Calculated properties

Ca₁₂Al₁₄O₃₃ (I-4, #82)
functional: rev-vdW-DF2
volume per atom: 14.7 A^3/atom

tetragonal CsAuBr₃ perovskite
functional: revPBE
volume per atom: 43.0 A^3/atom

CsCl-type HfRu
functional: vdW-DF2
volume per atom: 18.1 A^3/atom
measured: volume = 16.90 Å³/atom (diffraction)

matlockite-type BiOCl
functional: B3LYP
remark: it relaxed far from the starting structure
volume per atom: 22.6 A^3/atom
measured: volume = 18.52 Å³/atom (diffraction)

cubic Laves phase CeAl₂
functional: LAK
volume per atom: 21.9 A^3/atom
measured: volume = 21.74 Å³/atom (diffraction)

CdSb (Pbca, #61)
functional: revPBE+D3
volume per atom: 28.1 A^3/atom
measured: volume = 28.46 Å³/atom (diffraction)

LaCuOSe (P4/nmm, #129)
functional: r²SCAN+D4
volume per atom: 17.9 A^3/atom
measured: volume = 18.19 Å³/atom (diffraction)

ThSi2-type BaGe2 (I41/amd)
functional: HSE06+D3
volume per atom: 26.5 A^3/atom
measured: volume = 27.76 Å³/atom (diffraction)

B1 RbF
functional: MS2
volume per atom: 22.3 A^3/atom
measured: volume = 22.43 Å³/atom (diffraction)

LaOBr (P4/nmm, #129)
functional: r²SCAN0
volume per atom: 21.7 A^3/atom
measured: volume = 21.31 Å³/atom (diffraction)

zinc-blende CdS (F-43m)
functional: AM05
volume per atom: 24.9 A^3/atom
measured: volume = 24.81 Å³/atom (diffraction)

LaB6 (Pm-3m)
functional: PBE0
volume per atom: 10.1 A^3/atom
measured: volume = 10.26 Å³/atom (diffraction)

TbMnO3 (Pnma)
functional: MS2
volume per atom: 11.2 A^3/atom
measured: volume = 11.43 Å³/atom (diffraction)

wurtzite CuH
functional: DFT-HSE06
volume per atom: 8.1 A^3/atom
measured: volume = 8.36 Å³/atom (diffraction)

NbSe₃ (P2₁/m, #11)
functional: OFR2
volume per atom: 21.7 A^3/atom
measured: volume = 21.30 Å³/atom (diffraction)

GaF3 (R-3c)
functional: BLYP
volume per atom: 13.0 A^3/atom
measured: volume = 11.77 Å³/atom (293 K, diffraction)

CsLaP₄O₁₂ (P2₁, #4)
functional: r²SCAN0
volume per atom: 16.3 A^3/atom
measured: volume = 16.23 Å³/atom (293 K, diffraction)

Yb-211 (BaYb₂CuO₅)
functional: r²SCAN+D3
volume per atom: 13.1 A^3/atom
measured: volume = 13.28 Å³/atom (diffraction)

TlAsSe₂ (P2₁/c, #14)
functional: r²SCANh
volume per atom: 29.1 A^3/atom
measured: volume = 27.29 Å³/atom (293 K, diffraction)

MnP-type CoP
functional: BLYP
volume per atom: 12.3 A^3/atom
measured: volume = 11.66 Å³/atom (diffraction)

Eu₂O₂(SO₄) (C2/c, #15)
functional: vdW-DF2
volume per atom: 13.5 A^3/atom
measured: volume = 12.36 Å³/atom (diffraction)

LiSn₂As₂ (R-3m, #166)
functional: rev-vdW-DF2
volume per atom: 23.7 A^3/atom

TiMn₂ (P6₃/mmc, #194)
functional: DFT-r2SCAN
volume per atom: 14.2 A^3/atom
measured: volume = 13.27 Å³/atom (diffraction)

LaAgSb₂ (P4/nmm, #129)
functional: HSEsol
volume per atom: 25.7 A^3/atom